crystal  theory  cell volume per atom [Å³/atom]  experiment
anatase-type tin(IV) oxide  r²SCAN  13.6  SnO2 (P42/mnm): volume = 11.97 Å³/atom (diffraction)